Computed values

Crystal; Space group; Case; Method; Remark; Result; experiment
Pb2AlTaO6; Fm-3m; -; WC; -; average electron effective mass 0.26 m_e; -
Mg3FeO4; Cmmm; -; PBEsol; not the ground state; magnetization M 0.00 Bohr magnetons per atom; -
VWCr4; Pmma; -; PBEsol; -; "calculated density 9.864 g/cm3; ⟨d_NN⟩ 2.478 Å; a-axis length 4.729 Å; lattice parameter b 4.723 Å; lattice parameter c 6.675 Å; V-site bond length averaged over the 16 nearest neighbours 2.792 Å"; -
P4Se2S3; C2/c; at the lattice parameters of As4Se2S3; HSEsol; -; computed band gap E_g 1.32 eV; -
Mg6Zn3HgS2Te8; Cm; +2% biaxial strain in the (100) plane; PET-MAD-S 1.6+D3(BJ) (machine-learned potential); -; atomic volume 30.4 Å^3/atom; -
Hg3P2; P4_2/nmc; -; MACE-MPA-0 (machine-learned potential); -; atomic volume 25.6 Å^3/atom; -
PbCd2ZnSe4; P1; ordered, space group P1, 58% unlike pairs; PET-OMat-S+D3(BJ) (machine-learned potential); -; Debye temperature derived from elastic moduli 152.1 K; -
Ni3Te4; R-3m; under an applied pressure of 10 GPa; r²SCAN; -; "a-axis length 3.669 Å; lattice parameter c 33.17 Å; calculated density 8.843 g/cm3; ⟨d_NN⟩ 2.531 Å; shortest Te nearest-neighbour distance 2.489 Å; maximum first-shell Te–neighbour separation r_max 2.609 Å"; -
Sc2Bi2Sb2S9; Cm; -; rev-vdW-DF2; -; atomic volume 24.0 Å^3/atom; -
YScN2; R-3m; -; PET-MAD-S 1.6 (machine-learned potential); -; lowest q = 0 optical phonon frequency ν_opt (minus sign if imaginary) 165.2 cm^-1; -
Nb2SbO7F; Cmmm; under biaxial strain of -3% in the (001) plane; HSE06; -; average electron effective mass 0.67 m_e; -
VPt3; Pmmn; -; SevenNet-0 (machine-learned potential); -; atomic volume 15.0 Å^3/atom; VPt3 (Pm-3m): volume 14.49 Å³/atom (diffraction)